Crystal, Space group, Case, measured, Method, Volume [Å³/atom]
HgPb2, I4/mcm, -, -, r²SCAN, 29.2
rutile hafnium dioxide, -, -, HfO2 (P21/c): volume 11.53 Å³/atom (diffraction), PET-MAD-S 1.6 (machine-learned potential), 12.5
L10 FeNi, P4/mmm, -2% biaxial strain in the (001) plane, unstrained FeNi (P4/mmm): volume 11.49 Å³/atom (diffraction), PET-OMat-S (machine-learned potential), 11.0
monoclinic silver antimony sulfide, C2/c, uniaxial [001] strain of +0.75%, unstrained AgSbS2 (C2/c): volume 23.17 Å³/atom (diffraction), r²SCAN, 24.2
Lu3ZrS4, Pm-3m, -, -, SevenNet-0 (machine-learned potential), 19.0
Ga6AlP7, R3m, -, -, revPBE+D3(BJ), 19.9
HfZr3S8, I-42m, -, -, PBE, 20.9
W4Cr3, C2/m, -, -, MACE-MPA-0 (machine-learned potential), 14.4